Calculated properties

When unstrained BaTiO3 (Pm-3m) is measured, the band gap is 3.41 eV (thermal gap from high-temperature equilibrium conductivity (above 600 C), conductivity minimum vs PO2). Calculations on cubic perovskite BTO (strained +3.38% in shear between [001] and [110]) with PBEsol0 yield a calculated band gap of 3.65 eV.

With HSE06@PBE, we obtain for monoclinic ordered Cd$_{0.875}$Hg$_{0.125}$S (#8) a calculated band gap of 1.89 eV.

Calculations on glaserite-type NaK$_{3}$Se$_{2}$O$_{8}$ (+3% [1-100] uniaxial strain, lateral dimensions fixed) with PBEsol yield a calculated band gap of 3.75 eV.

Calculations on tetragonal AlGa$_{2}$ScN$_{4}$ (#111) (ε$_{biax}$ = -1% in the (001) plane) with PBEsol yield a calculated band gap of 2.54 eV.

With r2SCAN+rVV10, we obtain for monoclinic CrW$_{2}$Ta$_{2}$Ti (#12) (+3.6% [100] uniaxial strain, lateral dimensions fixed) a calculated band gap of 0.00 eV.

When GeS0.25Se0.75 (alloy, Pnma) is measured, the band gap is 1.27 eV (nanostructure, diffuse reflectance). Calculations on monoclinic ordered GeS$_{0.25}$Se$_{0.75}$ (#6) with LDA yield a calculated band gap of 0.85 eV.

With HSE06, we obtain for orthorhombic ordered Si$_{0.5}$Sn$_{0.5}$ (#44) (remark: doubtful: the step to a band edge, which was taken from another method's bands, may not hold here) a calculated band gap of 0.00 eV.

Calculations on rhombohedral Al$_{3}$Sc$_{4}$N$_{7}$ (#166) (ε$_{biax}$ = -1.5% in the (0001) plane) with LAK yield a calculated band gap of 1.13 eV.

In experiments on unstrained BiCu3S3 (P212121), the optical gap is 1.45 eV (approximate value). With HSE06, we obtain for wittichenite BiCu$_{3}$S$_{3}$ (under biaxial strain of -3.6% in the (100) plane, other dimensions fixed) a calculated band gap of 1.26 eV.

With LDA, we obtain for orthorhombic ordered Hf$_{0.75}$Zr$_{0.25}$Se$_{2}$ (#25) (remark: doubtful: the gap is so narrow that the bands may be crossed or inverted) a calculated band gap of 0.04 eV.

Calculations on In4GaAlN6 (Cm) with PBE yield a calculated band gap of 0.42 eV.

With HSE06@PBE, we obtain for In3GaTe2Se2 (P3m1) (+1% biaxial strain in the (0001) plane, other dimensions held) (remark: doubtful: a single step from semilocal orbitals may not be sound here) a calculated band gap of 0.57 eV.

With r2SCAN+rVV10, we obtain for orthorhombic TiZrN$_{2}$I$_{2}$ (#25) (-2.4% [100] uniaxial strain, lateral dimensions fixed) a calculated band gap of 0.60 eV.

Calculations on Ru5Pt3Ni2 (P2/m) with PBE yield a calculated band gap of 0.00 eV.

When Mg0.5Zn0.5O (alloy) is measured, the band gap is 4.5 eV (film). Calculations on rhombohedral ordered Mg$_{0.5}$Zn$_{0.5}$O (#166) (ε$_{biax}$ = +1.2% in the (0001) plane) with HSE06@PBE yield a calculated band gap of 4.36 eV.

Calculations on rhombohedral Zr$_{3}$Si$_{3}$N$_{8}$ (#146) with PBE yield a calculated band gap of 2.49 eV.